{"compound": "fcc calcium metal", "space_group": "Fm-3m, #225", "system": "at 0.5 GPa", "method": "PBEsol", "electron-phonon coupling constant λ": 0.159, "electrons' mean free path at 300 K [nm]": 14.86}
{"compound": "HfSnO4", "space_group": "I41/amd, #141", "method": "GLLB-SC", "theoretical smallest direct gap [eV]": 4.981}
{"compound": "AgPb", "space_group": "P4/mmm, #123", "method": "PBE", "density of states within about 0.4 eV of the Fermi level [states/eV per atom]": 0.365}
{"compound": "AlB2-type HfB2", "space_group": "P6/mmm", "expt.": "shear modulus 236 GPa (hexagonal, average shear modulus), Young's modulus 500 GPa (298 K)", "method": "PET-MAD-S 1.6 (machine-learned potential)", "shear modulus (Hill average) [GPa]": 208.2, "Young's modulus (Hill average) [GPa]": 457.2, "elastic constant C11 [GPa]": 457.9, "elastic constant C12 [GPa]": 3.28, "elastic constant C13 [GPa]": 92.87, "elastic constant C33 [GPa]": 414.6}
{"compound": "Sr4Te3S", "space_group": "Pm-3m, #221", "method": "PET-OMAD-S (machine-learned potential)", "shear modulus (Hill average) [GPa]": 23.64, "Young's modulus (Hill average) [GPa]": 59.71, "highest zone-centre vibration of the computed cell [cm⁻¹]": 149.4, "energy of mixing from SrS and SrTe in the Fm-3m structure [meV/atom]": 66.00, "Poisson's ratio (Hill average)": 0.263, "longitudinal speed of sound in a polycrystal [km/s]": 3.958}
{"compound": "Cu2InScO4", "space_group": "R-3m, #166", "method": "PET-OMat-S+D3(BJ) (machine-learned potential)", "bulk modulus [GPa]": 134}
{"compound": "purple plague (AuAl2)", "space_group": "Fm-3m", "system": "at 2.5 GPa", "expt.": "AuAl2 (Fm-3m) at ambient pressure: volume 18.00 Å³/atom (diffraction)", "method": "MACE-MPA-0 (machine-learned potential)", "volume [Å³/atom]": 18.1}
{"compound": "alpha-elemental magnesium", "expt.": "resistivity 4.45 μΩ cm (hcp, polycrystal, 293 K)", "method": "r²SCAN", "remark": "doubtful", "phonon-limited resistivity at 300 K [μΩ cm]": 4.2}